Computed values

Formula	Symmetry	System	Method	Remark	Result	measured
LaNiZn	Pnma	(210) surface, no spin	r²SCAN	-	surface energy 0.94 J/m2	-
U5Si4	P6/mmm	-	r²SCAN	-	density 11.12 g/cm³; energy above competing phases 68 meV/atom; cohesive energy 5.42 eV/atom; states at Fermi level 1.00 per eV per atom	-
Ba4SiTeSe	I212121	-	r2SCAN+rVV10	-	calculated band gap 0.66 eV	-
CsLi4AlAs2S	Cmce	-	r2SCAN+rVV10	-	bulk modulus 32 GPa	-
ScHfN2(110) surface	P4/mmm	-	r²SCAN	-	surface energy 1.56 J/m2	-
AcAsS	C2/m	-	r²SCAN	-	volume 26.7 Å³/atom	-
Mn2CoAl	F-43m	-	r²SCAN	-	surface energy of the lowest termination of the easiest face 1.86 J/m²; work function of the lowest termination of the easiest face 4.58 eV; share of Al in the easiest face as seen from above 53 %	-
La2Pd6Ge	Fm-3m	-	r²SCAN	-	volume 19.3 Å³/atom	-
CsTiReN4	R-3m	-	r2SCAN+rVV10	-	shear modulus 25 GPa; Young's modulus 64 GPa	-
Ca8As2S5	C2/m	neutral V_S center, S-rich	r²SCAN	-	formation energy 5.28 eV	-
La5In3O	I4/mcm	-	r²SCAN	-	magnetic moment 0.00 μB/atom	-
Hf2V3Re(21-30) surface	P63/mmc	-	r²SCAN	-	surface energy 2.68 J/m2	-
silicon disulfide	P-31c	-	HSE06	-	calculated band gap 2.28 eV	-
type-VIII clathrate tin	-	-	r2SCAN+rVV10	-	bulk modulus 40 GPa	Sn (β, I41/amd): bulk modulus = 58.2 GPa (293 K)
Li2AuAl	F-43m	-	r²SCAN	-	density 6.73 g/cm³; energy above competing phases -42 meV/atom; cohesive energy 3.07 eV/atom; states at Fermi level 0.29 per eV per atom	-
Mg10Ni5Sc4O21	C2/m	-	HSE06	-	volume 10.0 Å³/atom	-
BiSbO3(110) surface	P21212	-	r²SCAN	-	ionization potential 5.20 eV	-
Hf17Te18	P4mm	-	r2SCAN+D3	-	shear modulus 37 GPa; Young's modulus 89 GPa	-
AgAlTe2	I-42d	-	DD-r2SCANH with spin-orbit coupling	-	calculated band gap 2.19 eV	band gap = 2.27 eV (300 K, room-temperature measurement quoted from Tell et al.)
AlZrTe	P4/nmm	-	r2SCAN+rVV10	-	bulk modulus 90 GPa	-
YCuP2S6	P21	-	r²SCAN	-	formation energy -0.85 eV/atom	-
Mg2CdBe2Te5	P21	-	r2SCAN+rVV10	-	bulk modulus 47 GPa	-
Sr3LaAlNb4SiO14	P21	-	r²SCAN	-	volume 13.4 Å³/atom	-
Li3Zn4GaAl2Si10S10	Cm	-	HSE06	-	calculated band gap 1.17 eV	-
perovskite YTiO3	Pnma	(100) surface	r²SCAN	on (100), N next to Ti and Y, H to O	energy of NH3's fragments side by side in r2SCAN -1.25 eV	-
AgReO3	Pn-3	-	r²SCAN	-	formation energy -1.19 eV/atom	-
BaTaReO7	R-3	-	r²SCAN	-	density 6.59 g/cm³; energy above competing phases 50 meV/atom; cohesive energy 6.38 eV/atom	-
Y2PdGa	Imma	-	r²SCAN	-	magnetic moment 0.00 μB/atom	-
Ta2CrFeC3	Cm	-	r²SCAN	-	formation energy -0.30 eV/atom	-
SrAl2Te4	Fddd	-	r2SCAN+rVV10	-	volume 33.3 Å³/atom	-
Ca9W2O9	P4/nmm	-	r²SCAN	-	bulk modulus 129 GPa	-
Cs2HgSnTe4	I-42m	-	HSE06	-	calculated band gap 1.34 eV	-